Within LDA, bcc W is found to have a K0 of 337 GPa. In experiments on W (Im-3m), the bulk modulus is 311.5 GPa. Within PET-OMAD-S+D3(BJ) (machine-learned potential), Al3PAs2 (P3m1, No. 156) is found to have a cell volume per atom of 21.5 A^3/atom. LaScAl2O6 (I-42m) was studied in MACE-MPA-0 (machine-learned potential), where its cell volume per atom equals 10.4 A^3/atom. rock-salt HgTe was studied in PET-OMAD-S (machine-learned potential) (remark: without LO-TO splitting), where its highest Γ-point phonon frequency equals 89 cm^-1. In experiments on HgTe (zinc blende, F-43m), the highest zone-centre phonon is 116 cm⁻¹ (film, 1.5 K, resonant Raman scattering). Within r2SCAN, L12 PdCu3 (remark: doubtful: it includes the strain energy of another functional's geometry) is found to have a formation energy of -0.10 eV/atom. A two-dimensional crystal of TaTe2 was studied in PBEsol, where its vacuum work function equals 4.48 eV. Within AM05, PdZnAl4 (I422, No. 97) ((100)-plane biaxial strain: +2.4%) is found to have a DOS near EF (about ±0.2 eV) of 0.357 states/eV per atom. SrTiO3 (R3m, No. 160) was studied in LAK (remark: doubtful), where its conduction-band effective mass equals 0.65 mₑ. In the lab, SrTiO3 (Pm-3m) shows an electron mass of 1.5 mₑ (a cyclotron mass, at a low temperature, by quantum oscillations, on electron-doped single crystals). TiWRuAg (P4mm, No. 99) was studied in PBE, where its DOS near EF (about ±0.2 eV) equals 0.578 states/eV per atom, its average Fermi velocity equals 3.367 10⁵ m/s, its polarization-averaged intraband plasma energy equals 3.540 eV, its unscreened plasma energy in the basal plane equals 4.040 eV, its Drude plasma frequency for light polarized along c equals 2.227 eV and its bulk resistivity × MFP, directional mean equals 15.39 10⁻¹⁶ Ω m². Within PBE, Pb3C2Ge (Cmc21, No. 36) is found to have a cell volume per atom of 23.6 A^3/atom. protoenstatite (MgSiO3) ((010)-plane biaxial strain: -3%) was studied in LDA, where its unit-cell edge length a equals 8.932 angstrom, its b equals 8.887 angstrom, its c lattice constant equals 5.122 angstrom, its density equals 3.280 g/cm^3, its nearest-neighbor distance averaged over all atoms equals 1.685 angstrom and its shortest Mg–neighbor distance in the first coordination shell equals 1.982 angstrom. Measurements on MgSiO3 (Pbcn) find a = 9.25, b = 8.74, c = 5.32 Å (diffraction, on the paper's own axes). Measurements on unstrained MgSiO3 (protoenstatite, Pbcn) find a density of 3.101 g/cm³ (X-ray density). MnFe2Ge2 (Pbcm) was studied in PBE, where its largest atomic spin magnetic moment equals 3.420 μ_B. Within PBEsol, MnZnSe2 (P3m1, No. 156) is found to have a cell volume per atom of 23.5 A^3/atom. Within PBE, TiCoAl2 (P3m1) is found to have a cell volume per atom of 14.7 A^3/atom. CaMg2Bi2 (P-3m1, No. 164) was studied in r2SCAN, where its K0 equals 39 GPa. Measurements on it find a bulk modulus of 36 GPa (resonant ultrasound spectroscopy). ordered Ta0.5Nb0.5C (P-6m2, No. 187) was studied in PBE, where its DOS near EF (about ±0.2 eV) equals 0.390 states/eV per atom and its average Fermi velocity equals 4.466 10⁵ m/s. Ga2Cu (Fm-3m) was studied in r2SCAN, where its cell volume per atom equals 15.9 A^3/atom. When Ga2Cu (P4/mmm) is measured, the volume is 15.59 Å³/atom (diffraction). Zn3SeTe2 (Imm2, No. 44) was studied in PBEsol, where its min. optical phonon freq. at Γ (imag. as negative) equals 57.49 cm^-1. Within PBE+D3(BJ), VOF3 (P21/c) (+0.75% biaxial strain in the (010) plane) is found to have a unit-cell edge length a of 4.887 angstrom, a b of 12.46 angstrom, a c lattice constant of 4.827 angstrom, a density of 2.925 g/cm^3, a nearest-neighbor distance averaged over all atoms of 1.714 angstrom and a shortest V–neighbor distance in the first coordination shell of 1.572 angstrom. Measurements on VOF3 (P21/c) find a = 5.569, b = 5.007, c = 9.341 Å (single crystal, single-crystal X-ray diffraction, on the paper's own axes). Measurements on unstrained VOF3 (phase not stated) find a density of 2.459 g/cm³ (293 K, pycnometry). Sn3Sb4 (P63/m, No. 176) was studied in PBEsol, where its unit-cell edge length a equals 10.39 angstrom, its c lattice constant equals 4.196 angstrom, its density equals 7.133 g/cm^3, its nearest-neighbor distance averaged over all atoms equals 3.120 angstrom, its shortest Sn–neighbor distance in the first coordination shell equals 3.136 angstrom and its distance from tin to the furthest atom in its first coordination sphere equals 3.204 angstrom. Within LDA, As (Cmce, No. 64) (remark: without LO-TO splitting) is found to have a highest Γ-point phonon frequency of 250 cm^-1. Measurements on it find a highest zone-centre phonon of 258 cm⁻¹ (orthorhombic, black phosphorus type, Raman spectroscopy). Ti2InS3 (P-3m1, No. 164) was studied in PBE, where its density equals 4.362 g/cm^3, its nearest-neighbor distance averaged over all atoms equals 2.610 angstrom, its unit-cell edge length a equals 3.476 angstrom, its c lattice constant equals 11.16 angstrom and its mean Ti-site bond distance (CN = 6) equals 2.453 angstrom. Within r2SCAN, In3Al5N8 (P3m1) is found to have a conduction-band effective mass of 0.25 mₑ. Within PBE+U, Mg4GdZn8 (C2/m, No. 12) is found to have a formation energy of -0.13 eV/atom. cubic Mn3Ga (Fm-3m) (spins ferromagnetic) was studied in WC, where its cell volume per atom equals 11.4 A^3/atom. Within PBEsol, MgPdO2 (R-3m, No. 166) is found to have a DOS near EF (about ±0.2 eV) of 1.293 states/eV per atom and an average Fermi velocity of 1.585 10⁵ m/s. Within PBE, ordered GaP0.75Sb0.25 (Amm2, No. 38) is found to have a K0 of 64 GPa. Within r2SCAN, Al4SbAs3 (P-43m) (remark: doubtful) is found to have a mean clamped-ion dielectric constant of 8.856. Within PBEsol, Mg3Zn5O8 (Cm) (-2.25% biaxial strain in the (100) plane) is found to have a conduction-band effective mass of 0.23 mₑ. ordered CoNiGe0.5Si1.5 (Pm, No. 6) ((001)-plane biaxial strain: -0.5%) was studied in r2SCAN, where its DOS near EF (about ±0.2 eV) equals 0.352 states/eV per atom. ordered MgS0.5Te0.5 (P3m1, No. 156) was studied in PBE0@PBE, where its calculated lowest direct band-gap energy E_dir equals 3.039 eV. Within MACE-MPA-0 (machine-learned potential), Mn2Fe3 (Fmmm, No. 69) is found to have a cell volume per atom of 11.2 A^3/atom.